Crystal, Symmetry, System, Functional, Remark, Result, experimental value
LiHgN, F-43m, -, PBEsol, doubtful: the cell is unstable against strain in DFT, C11 164.3 GPa; C12 54.67 GPa; C44 -70.46 GPa, -
rocksalt sodium chloride, -, -1.5% (001) biaxial strain, SevenNet-0+D3(BJ) (machine-learned potential), without LO-TO splitting, highest optical phonon frequency at Γ 188 cm⁻¹, "NaCl (Fm-3m): highest zone-centre phonon = 164 cm⁻¹ (film, far-infrared transmission)"
CaPd2Ge2, "I4/mmm, No. 139", -, PET-OMAD-S (machine-learned potential), -, Voigt–Reuss–Hill shear modulus 29.15 GPa; Hill-averaged Young's modulus 79.10 GPa; C11 138.6 GPa; C12 47.39 GPa; C13 79.04 GPa; C33 150.4 GPa, -
CsCl-type LiAg, Pm-3m, -, PBE, -, DOS near E_F (about ±0.2 eV) 0.291 states/eV per atom; Voigt–Reuss–Hill shear modulus 14.23 GPa; Hill-averaged Young's modulus 38.34 GPa; C11 47.62 GPa; C12 39.03 GPa; C44 29.84 GPa, -